Simulation summary

When a free-standing 2D crystal of ordered In₀.₅Ga₀.₅Se in #160 (4 monolayers) is calculated with PBE+D3(BJ) (remark: doubtful), the electron affinity is 4.40 eV.
When BaGa₄Sn in #156 is calculated with DFT-LDA, the density of states within about 0.2 eV of the Fermi level is 0.405 states/eV per atom.
When a free-standing 2D crystal of HfSTe in #156 (1 layer thick) is calculated with rev-vdW-DF2, the cleavage energy is 0.36 J/m².
We ran DFT (PBE) on a sheet of Fe2SSe in P4mm (3 layers) (remark: doubtful) and found that its work function is 4.32 eV.
When the Sb_Ga⁰ defect (next to 4 Sb) in Ga₃AsSb₂ in #119 (vs. pure elements, 30 atoms/cell) is calculated with PET-OMat-S (machine-learned potential), the formation energy is 1.63 eV.
When a (110)-oriented L10-ordered MnGa surface (7.6 Å slab) is calculated with DFT (PBE), the magnetic moment is 1.30 μB per atom.
When CdSnSi₂O₇ in #5 is calculated with PBE+D3, the electron effective mass is 0.37 electron masses.
We ran DFT (PBEsol) on the (001) surface of FeB-type YNi in Pnma (8.2 Å film) and found that its work function is 3.18 eV.
When a free-standing 2D crystal of Hf₂ZrS₄Se₂ in #12 (1 layer thick) is calculated with PBE+D3(BJ), the ionization energy is 5.91 eV.
We ran DFT (r2SCAN) on a (100)-oriented Li₂PbGeS₄ surface in #121 (16.2 Å slab) and found that its electron affinity is 4.22 eV.
When the (110) facet of periclase (magnesium oxide) (10.5 Å slab) is calculated with PBEsol+D3(BJ), the ionization energy is 4.36 eV. When MgO (Fm-3m) is measured, the ionisation energy is 9.1 eV (UPS).
When the In_Pb defect (site 3 of 3) in Pb₃ZrTi₂O₉ in #99 (1/6 substitution) is calculated with DFT (PBE) (remark: doubtful), the net spin moment of the cell is 0.375 μB and the largest spin moment on one atom is 0.076 μB.
When WSiGe in Pmmn is calculated with revPBE (remark: doubtful: it includes the strain energy of another functional's geometry), the formation energy is -0.05 eV per atom.
We ran DFT (PBEsol) on the Bi_Nb defect in HfNbO₄ in #115 (1/4 substitution) and found that its lattice constant a is 3.597 Å, its lattice constant c is 5.157 Å, its mean distance from the doped site to its 8 nearest neighbours is 2.411 Å and its change in volume per atom is 5.567 %.
We ran PET-OMat-S (machine-learned potential) on the (11-20) surface of In2AlP3 in P3m1 (4.1 Å film) and found that its surface energy is 0.51 J/m².
We ran DFT-LDA on a (100)-oriented VTaO₄ surface in #65 (6.6 Å slab) and found that its density of states within about 0.2 eV of the Fermi level is 0.334 states/eV per atom, its spin polarisation near the Fermi level is 35.49 % and its largest spin moment on one atom is 1.463 μB.
We ran DFT (PBE) on Cu2InAl3 in Fmm2 and found that its lattice constant a is 5.038 Å, its lattice constant b is 8.874 Å, its lattice constant c is 8.752 Å, its density is 5.481 g/cm³, its mean distance to the nearest neighbour is 2.599 Å and its shortest distance between two atoms is 2.519 Å.
We ran WC on AlGa3N2As2 in Fmm2 and found that its computed band gap is 0.00 eV.
We ran DFT (PBEsol) on the (100) surface of HfTiB2 in Pmn21 (6.2 Å film) and found that its density of states within about 0.2 eV of the Fermi level is 0.619 states/eV per atom.
When a (11-20)-oriented AlZr surface in #187 (9.2 Å slab) is calculated with DFT (r2SCAN) (remark: doubtful: it includes the strain energy of another functional's geometry), the surface energy is 1.26 J/m².
When WMo in Cmmm is calculated with DFT (PBE), the lattice constant a is 3.173 Å, the lattice constant b is 4.490 Å and the lattice constant c is 4.482 Å.
When Na₂PtH₆ in #225 is calculated with DFT-LDA, the volume is 9.9 Å³ per atom.
When a (001)-oriented ordered Hf₀.₅Ti₀.₅O₂ surface in #12 (12.9 Å slab) is calculated with DFT (PBEsol), the computed band gap is 3.16 eV. In experiments on Hf0.5Ti0.5O2 (orthorhombic, Pbcn), the optical gap is 3.42 eV (nanostructure, nanocrystalline sputtered film, allowed indirect transition, optical transmission).
We ran DFT (PBEsol) on the (11-20) surface of Hg2PBr in R3m (6.4 Å film) and found that its electron affinity is 3.99 eV.
When the (101) surface of LaFe2P2 in I4/mmm (3.6 Å film) is calculated with DFT (PBE) (remark: doubtful), the work function is 4.39 eV.
When Nb₃Mo₄ in #12 is calculated with DFT (r2SCAN), the density of states within about 0.2 eV of the Fermi level is 0.502 states/eV per atom.
When a (10-10)-oriented film of ruthenium (approximately 12 Å thick, with Cu on the outermost Ru sites) is calculated with DFT (PBEsol), the work function is 5.10 eV.
When a (010)-oriented silica surface in #9 (4.4 Å slab) is calculated with DFT (PBEsol), the electron affinity is 2.87 eV. In experiments on SiO2 (amorphous), the electron affinity is 0.9 eV (300 K, approximate).
We ran DFT (PBEsol) on the Hf_Ti defect (site 1 of 2) in TiSi₂C₃ in #156 (1/8 substitution) and found that its substitution energy is 0.46 eV.
When Ga₄AlP₂As₃ in #119 is calculated with DFT (PBEsol), the volume is 21.6 Å³ per atom.
We ran DFT-LDA on a (11-20)-oriented ordered In₀.₅Ga₀.₅N surface in #156 (10.1 Å slab) and found that its computed band gap is 0.75 eV. Experimentally, In0.5Ga0.5N (alloy, wurtzite, P63mc) has a band gap of 1.75 eV (film, 295 K, optical absorption).
When a (11-20)-oriented MoSiC₂ surface in #186 (6.2 Å slab) is calculated with DFT (PBEsol), the ionization energy is 4.82 eV.